DFT results

We ran r2SCAN+D3(BJ) on a (112̄0)-oriented rhombohedral CdHg₃MgS₅ surface [No. 160] (8.3 Å film) and found that its calculated smallest valence-to-conduction band gap at the same k-point is 1.581 eV.
We ran GGA-PBEsol on V substituting for Ti in TiWCo4 [P-6m2] (1 in 6) and found that its ΔE_sub is 0.7 eV.
When the (110) surface of Sc4AgCu [P4/mmm] (4.6 Å film) is calculated with GGA-PBEsol, the electronic DOS in a window of about ±0.2 eV centered on the Fermi energy is 1.160 states/eV per atom and the largest atomic spin magnetic moment is 0.000 μ_B.
We ran LDA on the (110) surface of CsIO3 [Pmn21] (15.0 Å film) and found that its calculated smallest valence-to-conduction band gap at the same k-point is 3.257 eV. Experiment gives bulk CsIO3 (R3m) a band gap of 4.2 eV (powder).
We ran GGA-PBEsol on Ga replacing Ge (4-fold site) in tetragonal Co₄Ge₆Mn [No. 121] (1 in 18) and found that its electronic DOS in a window of about ±0.4 eV centered on the Fermi energy is 0.406 states/eV per atom, its degree of spin polarisation around EF is -15.40 %, its total spin magnetic moment of the cell is 14.11 μ_B and its largest atomic spin magnetic moment is 4.037 μ_B.
When Ca replacing La in rhombohedral perovskite CuLaO₃ (1 in 8) is calculated with LDA, the electronic DOS in a window of about ±0.4 eV centered on the Fermi energy is 0.245 states/eV per atom.
When a neutral Ge-on-Si antisite defect (site 3 of 5) in monoclinic Ge₄Si₅Sn₃ [No. 6] (24-atom cell) is calculated with revM06, the calculated max. energy gap near EF is 1.693 eV and the calculated highest occupied to lowest unoccupied eigenvalue gap is 1.693 eV.
We ran GGA-PBEsol on MoWIn2O8 [P-1] (remark: doubtful) and found that its volume is 12 A^3/atom.
We ran HSE on Ba5Ga2Al3Sn [P-6m2] and found that its compression modulus is 33 GPa.
We ran r²SCAN on a (101̄0)-oriented hexagonal Pd₂Sn₃Y₃ surface [No. 189] (13.1 Å film) and found that its average nearest-neighbor distance ⟨dNN⟩ is 2.867 Å, its film thickness t from the outermost nuclear positions is 11.32 Å and its min. internuclear distance is 2.764 Å.
We ran HISS on a (010)-oriented triclinic Ir₃Ti₄ surface [No. 2] (11.5 Å film) (remark: doubtful: it includes the strain energy of another functional's geometry) and found that its specific surface energy is 2.2 J/m^2.
When B1 PuSb is calculated with HSE12s, the calculated energy band gap is 0.0 eV.
When a (100)-oriented tetragonal Ag₂Cu₅ surface [No. 139] (6.9 Å film) is calculated with HSE (remark: doubtful), the electronic DOS in a window of about ±0.2 eV centered on the Fermi energy is 0.239 states/eV per atom.
We ran r²SCAN on Zr substituting for Sc (8-fold site) in Sc5Te3 [P63/mcm] (10% Zr) and found that its length of lattice vector a is 8.523 Å, its c is 5.790 Å, its average distance from the dopant site to its 8 nearest neighbors is 3.012 Å and its per-atom volume change ΔV/V0 is 0.109 %.
We ran r²SCAN on a neutral As interstitial in monoclinic AsLa₆P₂Se₃ [No. 12] (36-atom cell) and found that its largest displacement magnitude among host-lattice atoms is 2.267 Å.
When Sc replacing Y (site 2 of 4) in orthorhombic NiPdY₆ [No. 26] (1 in 24) is calculated with GGA-PBEsol, the ΔE_sub is 0.1 eV.